Simulation summary

ErRhIn in P-62m, (30-32) surface by r2SCAN -> work function 3.79 eV
SnTe2 in P-3m1, (10-13) surface by r2SCAN+rVV10 -> work function 5.23 eV
Cd5Li2O5 in C2/m, monoclinic, (101)-oriented surface by r2SCAN -> work function 3.63 eV
FeNb8 in Fmmm, orthorhombic, (001)-oriented surface by r2SCAN+rVV10 -> work function 4.70 eV
SnTl3Zr12 in Pmmm, orthorhombic, (122)-oriented surface by r2SCAN -> work function 3.63 eV
SiZr3 in P4_2/n, tetragonal, (120)-oriented surface by r2SCAN -> work function 3.63 eV
Ta8W in I4/mmm, tetragonal, (301)-oriented surface by r2SCAN+rVV10 -> work function 4.94 eV
Cu in Fm-3m, (311) surface by r2SCAN+rVV10 -> work function 4.55 eV [measured: work function = 4.42 eV ((311) face)]
ScMo2O6 in P21/c, (11-1) surface by r2SCAN -> work function 4.56 eV
CaBi2 in Cmcm, (131) surface by r2SCAN -> work function 3.93 eV
GaNi3Ta2 in P6_3/mmc, hexagonal, (10-11)-oriented surface by r2SCAN -> work function 4.05 eV
Co4Ti3Zn in R-3m, rhombohedral, (0001)-oriented surface by r2SCAN -> work function 4.62 eV
L12 AgCu3 in Pm-3m, cubic, (110)-oriented surface by r2SCAN -> work function 4.45 eV
Hf2Hg in I4/mmm, tetragonal, (105)-oriented surface by r2SCAN+rVV10 -> work function 4.15 eV
Ga2InNi3 in P6/mmm, hexagonal, (0001)-oriented surface, no spin by PBEsol -> work function 4.27 eV
C3Cr2Ta2 in R-3m, rhombohedral, (0001)-oriented surface by r2SCAN -> work function 4.08 eV